We ran PBEsol on B4P2AsSb in Pmm2 and found that its density is 4.645 g/cm³, its mean distance to the nearest neighbour is 2.024 Å, its lattice constant a is 3.359 Å, its lattice constant b is 6.726 Å, its lattice constant c is 4.778 Å and its mean distance from the B site to its 4 nearest neighbours is 2.065 Å. We ran r2SCAN on Na2GaF5 in P4/mmm (remark: doubtful) and found that its hole mass (harmonic mean over directions) is 3.084 m_e. When Cs2CN2 in C2/m, no. 12 is calculated with HSE06, the volume is 24.7 Å³ per atom. We ran HSE12s on WV2C3 in Amm2, no. 38 and found that its calculated band gap is 0.00 eV. When cobalt phosphosulfide (CoPS) in Pmn2_1, no. 31 is calculated with HSE06, the calculated smallest direct gap is 1.855 eV, the hole mass (harmonic mean over directions) is 0.343 m_e, the shear modulus (Hill average) is 129.0 GPa, the Young's modulus (Hill average) is 303.5 GPa, the Poisson's ratio (Hill average) is 0.177 and the longitudinal speed of sound in a polycrystal is 8.053 km/s. When MgPbPAs in I2_12_12_1, no. 24 is calculated with GLLB-SC, the calculated band gap is 0.75 eV. We ran PET-MAD-S 1.6 (machine-learned potential) on ordered Sn0.5Ge0.1Si0.4 in Imm2, no. 44 and found that its energy of formation is 0.13 eV per atom. When ordered CdS0.2Te0.8 in I-4m2, no. 119 is calculated with PBEsol, the calculated smallest direct gap is 0.557 eV. We ran MACE-MPA-0 (machine-learned potential) on chalcopyrite BeGeN2 (remark: without LO-TO splitting) and found that its top optical phonon is 749 cm⁻¹. We ran CHGNet 0.3.0 (machine-learned potential) on K2CoF2Br2 in C2/m, no. 12 (-1% biaxial strain in the (001) plane) and found that its lowest optical phonon at the zone centre (negative if imaginary) is 35.94 cm⁻¹. When unstrained TiSe2 (1T, normal state (1x1x1), P-3m1) is measured, the band gap is 0.08 eV (300 K, ARPES). We ran r2SCAN on TiSe2 in Pbcn (-2.4% biaxial strain in the (001) plane, other dimensions held) and found that its calculated band gap is 0.00 eV. When La2Cr4SiGe3C2 in I4mm, no. 107 is calculated with MACE-MPA-0 (machine-learned potential) (remark: doubtful: the cell and its end members may not have kept one structure), the energy of mixing from LaCr2Si2C and LaCr2Ge2C in the P4/mmm structure is 2.189 meV/atom. We ran r2SCAN on Li2CuBiS4 in I-42m, no. 121 and found that its volume is 21.5 Å³ per atom. When MgCd2Zn3O6 in P3m1, no. 156 is calculated with MACE-MPA-0 (machine-learned potential), the elastic constant C44 is 19.17 GPa, the Poisson's ratio (Hill average) is 0.374, the longitudinal speed of sound in a polycrystal is 5.157 km/s, the transverse speed of sound in a polycrystal is 2.312 km/s and the elastic Debye temperature is 323.7 K. We ran r2SCAN on Si3Ge2Sn in I-4m2, no. 119 (+2.4% uniaxial strain along [001], other dimensions held) and found that its calculated band gap is 0.48 eV. When rhombohedral bismuth telluride (-2.4% uniaxial strain along [1-100]) is calculated with r²SCAN+D3(BJ), the energy relative to the unstrained cell is 3.236 meV/atom and the uniaxial stress, positive in tension is -1.210 GPa. We ran r²SCAN0 on BaSeI in Immm, no. 71 and found that its calculated band gap is 3.97 eV. We ran WC on NbIn3 in Fmmm, no. 69 and found that its calculated band gap is 0.00 eV. When Cs2TeCl4I2 in I4/mmm, no. 139 (at 4.5 GPa) is calculated with r2SCAN, the volume is 30.9 Å³ per atom. We ran MS2 on MoGe in Pm-3m, no. 221 and found that its density of states within about 0.2 eV of the Fermi level is 1.208 states/eV per atom. When MgAu2ZnGa in P3m1, no. 156 is calculated with PBEsol, the density of states within about 0.2 eV of the Fermi level is 0.245 states/eV per atom. We ran PET-OMAD-S (machine-learned potential) on BeHgZnS3 in Imm2, no. 44 (-0.75% biaxial strain in the (100) plane) and found that its volume is 19.0 Å³ per atom. When CaCdAsH in P6_3mc, no. 186 (+0.5% uniaxial strain along [11-20]) is calculated with GAM, the volume is 21.9 Å³ per atom. We ran r2SCAN on CaLuSeS in R3m, no. 160 and found that its density of states within about 0.2 eV of the Fermi level is 0.325 states/eV per atom and its mean Fermi velocity is 6.665 10⁵ m/s. When IrAgCuAl in F-43m is calculated with LDA, the lowest optical phonon at the zone centre (negative if imaginary) is 137.1 cm⁻¹. When MoRh6Ga in P4/mmm is calculated with HSE06, the density of states within about 0.4 eV of the Fermi level is 0.435 states/eV per atom. We ran HISS on TiCo3B in Pm-3m, no. 221 and found that its calculated band gap is 0.00 eV. When Pb2HgSeTe2 in P1 is calculated with r2SCAN, the mean electron mass is 0.25 electron masses. We ran HISS on kesterite silver zinc tin sulfide and found that its highest zone-centre vibration of the computed cell is 363.6 cm⁻¹. Experimentally, S (Fddd) has a highest zone-centre phonon of 477 cm⁻¹ (the highest of the modes with A_g symmetry, below 20 K, by vibrational spectroscopy). When sulfur (S) in Cmcm, no. 63 is calculated with PET-OMat-S+D3(BJ) (machine-learned potential) (remark: without LO-TO splitting), the top optical phonon is 730 cm⁻¹. We ran PBEsol on Lu2CrO6 in I-42m, no. 121 (remark: without LO-TO splitting) and found that its top optical phonon is 967 cm⁻¹. When BaAl2O4 (P63) is measured, the formation enthalpy is -557.88 kcal/mol (298 K). When barium aluminate (BaAl2O4) in I4_1/a, no. 88 is calculated with r²SCAN+D3(BJ)-ATM, the energy of formation is -2.89 eV per atom.